KGaGeS4 (C2); r2SCAN+rVV10; computed band gap 2.3 eV
PbHg2F4 (P4/nmm); r2SCAN; net spin moment 0.0 μB/atom
Cu2CdGeS4 (I-42m); HSEsol; E_f -0.6 eV atom⁻¹
GdCuGa3 (I4mm); r2SCAN+rVV10; volume 18 A^3/atom [observed: volume 17.87 Å³/atom (293 K, diffraction)]
Rb2KRhF6 (Fm-3m); r2SCAN; volume 18 A^3/atom [observed: volume 17.48 Å³/atom (diffraction)]
AgCoCl3 (C2221); r2SCAN+rVV10; density ρ 3.69 g/cm^3; cohesive energy E_c 3.26 eV atom⁻¹
SrNi (Cmcm); r2SCAN; net spin moment 0.0 μB/atom
Li5CuS3 (I-4m2); r2SCAN; density ρ 2.41 g/cm^3; decomposition energy (negative if stable) 13 meV per atom; cohesive energy E_c 3.57 eV atom⁻¹
Sr2LaCl7 (P21/m); HSE06; computed band gap 6.1 eV
NaGaH4 (Cmcm); r2SCAN; density ρ 2.06 g/cm^3; cohesive energy E_c 2.37 eV atom⁻¹
bromosilane (Cmc21); rev-vdW-DF2; net spin moment 0.0 μB/atom
RbScF4 (P4/mmm); r2SCAN+rVV10; E_f -3.9 eV atom⁻¹
Eu2InAlS5 (Cm); r2SCAN+rVV10 (remark: the magnetic order is undecided); net spin moment 1.6 μB/atom
Na2CoS2 (Ibam), double counting: fixed, kelvin: 600; PBEsol+DMFT at 600 K with a fixed double counting, paramagnetic; PM-state E_gap (DMFT) 0.0 eV; largest long-lived local moment along one axis in paramagnetic DMFT 2.0 μ_B; highest DMFT-calculated instantaneous local moment along the quantization axis 2.19 μ_B
CaTa2O4 (Pnnm); r2SCAN; density ρ 8.87 g/cm^3; decomposition energy (negative if stable) 83 meV per atom; cohesive energy E_c 7.04 eV atom⁻¹
Fe5Co7Si8 (P-1); r2SCAN; density ρ 7.19 g/cm^3; decomposition energy (negative if stable) 49 meV per atom; cohesive energy E_c 5.05 eV atom⁻¹; electronic density of states at the Fermi level N(E_F) 0.20 per eV per atom
BaCuSb (P63/mmc); PBE; net spin moment 0.0 μB/atom
Na5AlO4 (Pmmn); PBE; net spin moment 0.0 μB/atom
LiMgH3 (R3c); r2SCAN; computed band gap 4.7 eV
YAuGa (P63/mmc); r2SCAN; computed band gap 0.0 eV
LaRu4B4 (P42/n); r2SCAN; density ρ 8.54 g/cm^3; cohesive energy E_c 6.51 eV atom⁻¹; electronic density of states at the Fermi level N(E_F) 0.72 per eV per atom
TlBa2TaO6 (Fm-3m); mBJ; computed difference between the lowest direct gap and the fundamental band gap in mBJ 0.13 eV
potassium chlorate (P213); PBE; E_f -0.7 eV atom⁻¹ [observed: KClO3 (P21/m): formation enthalpy -397.73 kJ/mol, or -0.82444 eV/atom (298.15 K)]
Na2CuMnF6 (P21/c); HSE06; HSE06 band gap 2.48 eV
goethite (iron oxyhydroxide); r2SCAN+rVV10; density ρ 4.32 g/cm^3; decomposition energy (negative if stable) 0 meV per atom; cohesive energy E_c 4.72 eV atom⁻¹ [observed: density 4.2 g/cm³ (goethite, specific gravity of mineral)]
Li5NCl2 (Immm); r2SCAN; E_f -1.3 eV atom⁻¹
Mg9Mn3N8 (R-3); r2SCAN; computed direct gap E_g^dir 0.97 eV
Cs2GeI4 (Fmm2); HSE06; computed direct gap E_g^dir 1.41 eV
Cs3Cu2O3 (I4/mmm); r2SCAN; E_f -1.1 eV atom⁻¹
Mn3FeTe4 (I-42m); r2SCAN+rVV10 (remark: the magnetic order is undecided); maximum atomic magnetic moment μ_max 4.32 μ_B; μ_0M_s 0.05 T; min(E_non-FM) − E_FM -134 meV per magnetic atom
Fe5O6F2 (Imm2); r2SCAN (remark: the magnetic order is undecided); maximum atomic magnetic moment μ_max 3.81 μ_B; μ_0M_s 1.10 T; min(E_non-FM) − E_FM -179 meV per magnetic atom
MnFeO2 (C2/m); r2SCAN+U; net spin moment 0.0 μB/atom